Crystal	Space group	Method	Result	measured
chalcopyrite NaPN₂	-	the Bethe-Salpeter equation (on r2SCAN's bands)	lowest singlet exciton binding energy from the Bethe–Salpeter equation 0.714 eV; E(first bright exciton) − E(S_1) 0.000 meV; total oscillator strength of the lowest bright exciton 3.40 per nm³; oscillator strength f of the lowest-energy bright exciton, maximized over light polarization 5.1 per nm³; E(S_1) − E(T_1) 172.1 meV	-
Zn2Si2As3P	Fmm2	HSE06	calculated smallest direct gap 1.08 eV	-
Ta2TeSe	P-6m2	optB86b-vdW	E_f -0.03 eV per atom	-
LiAgBi	P63/mmc	r²SCAN	magnetization M 0.00 μ_B/atom	-
Au₃AcBa₂Si₃	P3m1	r2SCAN+rVV10	magnetization M 0.00 μ_B/atom	-
NaHS (sodium hydrosulfide)	R3m	r²SCAN	magnetization M 0.00 μ_B/atom	-
BiZn₄Na₄P₃	Amm2	r2SCAN+rVV10	cell volume per atom 20.0 A^3/atom	-
WO₂F₂·H₂O	Pmn2₁	r2SCAN+rVV10	calculated smallest direct gap 4.05 eV	-
BiAuRb₂	Cmcm	r²SCAN	cell volume per atom 39.8 A^3/atom	-
RbCdBr₃ (rubidium cadmium bromide)	I4/mcm	r2SCAN+rVV10	cell volume per atom 31.8 A^3/atom	-
BiCuI	R-3m	r2SCAN+rVV10	magnetization M 0.00 μ_B/atom	-
Sb2Se2S	P21/m	HSE06	calculated smallest direct gap 1.15 eV	Sb2Se2S (alloy, Pnma): band gap = 1.25 eV (nanostructure, optical absorption)
CsLa2CuSe4	Cmcm	HSE06	calculated smallest direct gap 1.90 eV	-
RbSbF₆ (rubidium hexafluoroantimonate)	R3̄	G0W0 with spin-orbit coupling	calculated band gap 10.53 eV	-
TlCdYCa	F4̄3m	r²SCAN	E_f -0.46 eV per atom	-
ScAlSe3	C2/m	r2SCAN+rVV10	cell volume per atom 25.1 A^3/atom	-